Simulation summary

[PBE0] perovskite KNiF3 (Pm-3m): largest site-resolved magnetic moment = 1.75 μ_B, magnetization = 0.00 T, min(E_non-FM) − E_FM = -67 meV per magnetic atom; vs measured: ordered moment = 1.9 μB (perovskite, for Ni, neutron diffraction)
[r2SCAN+U] Mn2O11Rb2Se2 (No. 146): largest site-resolved magnetic moment = 2.56 μ_B, magnetization = 0.00 T, min(E_non-FM) − E_FM = -109 meV per magnetic atom
[r2SCAN+U] NaCrTiO4 (P1): largest site-resolved magnetic moment = 2.41 μ_B, magnetization = 0.00 T, min(E_non-FM) − E_FM = -9.1 meV per magnetic atom
[r2SCAN+rVV10] Hf3Te2V (No. 12): largest site-resolved magnetic moment = 1.79 μ_B, magnetization = 0.00 T, magnitude of the spin polarization at the Fermi level = 0.0 %, min(E_non-FM) − E_FM = -39 meV per magnetic atom
[r2SCAN+rVV10] Rb2MoCl4 (I4/mmm): largest site-resolved magnetic moment = 0.73 μ_B, magnetization = 0.00 T, min(E_non-FM) − E_FM = -121 meV per magnetic atom
[DFT (r2SCAN)] Ag4CeMg4Ni (No. 83): largest site-resolved magnetic moment = 1.23 μ_B, magnetization = 0.09 T, magnitude of the spin polarization at the Fermi level = 28 %, min(E_non-FM) − E_FM = 3 meV per magnetic atom
[DFT (r2SCAN)] Cs4Ni3O8Rh (No. 38) (remark: the magnetic order is undecided): largest site-resolved magnetic moment = 1.22 μ_B, magnetization = 0.00 T, min(E_non-FM) − E_FM = -0.5 meV per magnetic atom
[r2SCAN+U+rVV10] cubic perovskite cesium manganese fluoride: largest site-resolved magnetic moment = 4.29 μ_B, magnetization = 0.00 T, min(E_non-FM) − E_FM = -24 meV per magnetic atom; vs measured: ordered moment = 4.77 μB (for Mn, 10 K, neutron powder diffraction)